| compound | symmetry | case | observed | functional | remark | mean atomic volume [Å3/atom] |
|---|---|---|---|---|---|---|
| NbSi4TiV2 | Pmmm | - | - | PBEsol | - | 14 |
| Co3Fe2Pt3 | P-4m2 | uniaxial strain ∥ [001]: +2.4% | - | MACE-MPA-0 (machine-learned potential) | - | 13 |
| AlGe2SbTe5 | P3m1 | (0001) in-plane biaxial strain of -2% | - | rev-vdW-DF2 | - | 28 |
| Fe | Im-3m | started as Fmmm | volume = 11.76 Å³/atom (298 K, diffraction) | MEAM (force field) | - | 12 |
| AuOsTaZn | P4mm | at p = 8 GPa | - | PET-OMAD-S (machine-learned potential) | - | 15 |
| Ge2Si5C5 | P3m1 | at 1 GPa | - | optB88-vdW | - | 13 |
| NbO10P2Ta | Pm | - | - | PET-OMAD-S (machine-learned potential) | - | 13 |
| Hf2N4RuTi | Pmmm | at p = 4 GPa | - | PET-OMat-S (machine-learned potential) | - | 11 |
| Sr2Fe7F18 | P-1 | - | - | PBE+U | - | 14 |
| MnO6Sr2Zr | P4/mmm | - | - | AM05 | not the ground state | 13 |
| MoSnPt2S8 | C2/m | - | - | PET-OMat-S (machine-learned potential) | - | 22 |
| Ge2PbTe3 | Immm | - | - | vdW-DF-cx | - | 29 |